{"formula": "PtSi", "sg": "P63mc", "expt.": "PtSi (Pnma): formation enthalpy = -120 kJ/mol, or -0.62 eV/atom (298.15 K)", "xc": "PET-MAD-S 1.6 (machine-learned potential)", "remark": "doubtful: it relaxed to a cell whose proportions differ from the given one's by over 8%", "E_form [eV per atom]": -0.38}
{"formula": "CdNiO2", "sg": "R-3m", "xc": "LAK", "remark": "doubtful: it includes the strain energy of another functional's geometry", "E_form [eV per atom]": -1.32}
{"formula": "Cl2CuK", "sg": "P4/mmm", "xc": "PW91", "E_form [eV per atom]": -0.93}
{"formula": "CoNi2Ru2Si10", "sg": "R3m", "xc": "PET-OMat-S (machine-learned potential)", "E_form [eV per atom]": -0.35}
{"formula": "ordered MnTe0.5Se0.5", "sg": "R-3m", "xc": "PET-OMat-S (machine-learned potential)", "E_form [eV per atom]": -0.21}
{"formula": "GaAl2BN4", "sg": "Aem2", "xc": "MS2", "remark": "doubtful: it includes the strain energy of another functional's geometry", "E_form [eV per atom]": -0.98}
{"formula": "RuCo2Si3", "sg": "P4/mmm", "xc": "PET-OMat-S (machine-learned potential)", "E_form [eV per atom]": -0.46}
{"formula": "K2NiF4-type Ca2O4Si", "sg": "I4/mmm", "expt.": "Ca2O4Si (phase not stated): formation enthalpy = -2307.5 kJ/mol (single crystal, 298 K)", "xc": "PBEsol", "E_form [eV per atom]": -3.06}
{"formula": "CuNiSn3", "sg": "P3m1", "xc": "r2SCAN", "remark": "doubtful: it includes the strain energy of another functional's geometry", "E_form [eV per atom]": 0.10}
{"formula": "Pb2TiZrO6", "sg": "P4/mmm", "xc": "SevenNet-l3i5+D3(BJ) (machine-learned potential)", "E_form [eV per atom]": -2.38}
{"formula": "ordered Mg0.5Cd0.5PbO2", "sg": "Pm", "xc": "PBE", "E_form [eV per atom]": -1.40}
{"formula": "C3GeSn4", "sg": "P-4m2", "xc": "PET-OMat-S (machine-learned potential)", "E_form [eV per atom]": 0.72}